Simulation summary

Formula & Space group & System & Functional & Remark & Volume [Å³/atom] & lab value \\
\hline
WMo2 & Fmmm & +1% uniaxial strain along [010] & GGA-PBE & - & 16.0 & - \\
RuCoSi4 & R-3m & at 20 GPa & r²SCAN & - & 12.5 & - \\
Pt7Li & #225 & - & r2SCAN+SOC & - & 14.8 & volume 14.41 Å³/atom (diffraction) \\
Mg4PbSiO8 & #216 & (111) in-plane biaxial strain of +2% & GGA-PBEsol & - & 11.0 & - \\
Hf2GeSiO8 & #82 & - & LDA & - & 9.7 & - \\
fcc barium metal & - & - & LDA & - & 47.8 & Ba (Im-3m): volume 62.50 Å³/atom (5 K, diffraction) \\
rock salt germanium monotelluride & - & - & PET-OMAD-S (machine-learned potential) & - & 25.7 & volume 27.27 Å³/atom (diffraction) \\
Zr7N4O8 & #2 & - & SevenNet-l3i5 (machine-learned potential) & - & 12.7 & - \\
Na4LiF5 & R-3m & - & GGA-PBEsol & - & 11.6 & - \\
NiCu2 & #12 & - & GGA-PBEsol & - & 10.9 & - \\
LaFe3Si2 & #191 & (0001) in-plane biaxial strain of +1.2% & MACE-MPA-0 (machine-learned potential) & - & 15.3 & - \\
Cu2SeTe & #187 & ε_[0001] = +0.8%, uniaxial & r²SCAN & - & 18.8 & - \\
BaCaTi2O6 & I-42m & - & rigid-ion Morse (force field) & doubtful & 12.2 & - \\
MgZnSiO4 & #12 & ε_[010] = -3%, uniaxial & r²SCAN & - & 10.4 & - \\
PtAs & #194 & - & PET-OMat-S (machine-learned potential) & - & 18.3 & - \\
CoNi2Si6 & #164 & (0001) in-plane biaxial strain of +1.5% & GFN1-xTB (tight binding) & - & 14.7 & - \\
HfZrTi2O8 & Pmm2 & at 5 GPa & GGA-PBEsol & - & 10.1 & - \\
B2 RuAl & Pm-3m & -1.2% biaxial strain in the (001) plane & revTPSS & - & 13.1 & unstrained RuAl (Pm-3m): volume 13.39 Å³/atom (diffraction) \\
Ba2Hg3Ni7O14 & C2/m & - & PBE+U & - & 13.2 & - \\
InAl5As6 & #156 & - & GGA-PBEsol & - & 23.7 & - \\
ZnCo2Te4 & #227 & - & GGA-PBE & - & 23.5 & - \\
AgCu7O4 & #10 & (010) in-plane biaxial strain of +0.75% & GGA-PBEsol & - & 13.2 & - \\
4H-germanium & - & at 8 GPa & Tersoff (force field) & - & 20.7 & Ge (Fd-3m) at ambient pressure: volume 22.64 Å³/atom (298 K, diffraction) \\
TaSF2 & P4/mmm & - & GGA-PBEsol & - & 19.1 & - \\